Calculated properties

Calculations on the (10-10) surface of Na2LiF3 (P-3m1) (8.2 Å film) with WC yield an electron affinity χ of 1.1 eV.
Calculations on the (001) PbBi surface (#225) (16.0 Å film) with DFT-PBEsol yield an average nearest-neighbor distance ⟨dNN⟩ of 3.140 angstrom, a vertical distance between the film's topmost and bottommost nuclei of 13.28 angstrom and a minimum atomic pair distance r_min of 3.060 angstrom.
Calculations on orthorhombic-I hafnium oxide (#61) with PBE0@PBE yield a calculated electronic band gap of 6.6 eV. Experiment gives HfO2 (P21/c) a band gap of 5.9 eV.
With DFT-PBEsol, we obtain for Mg4SnGeSi2N8 (P1) a polycrystalline transverse sound velocity of 4.575 km s⁻¹ and an elastic Debye temperature θD of 667.9 K.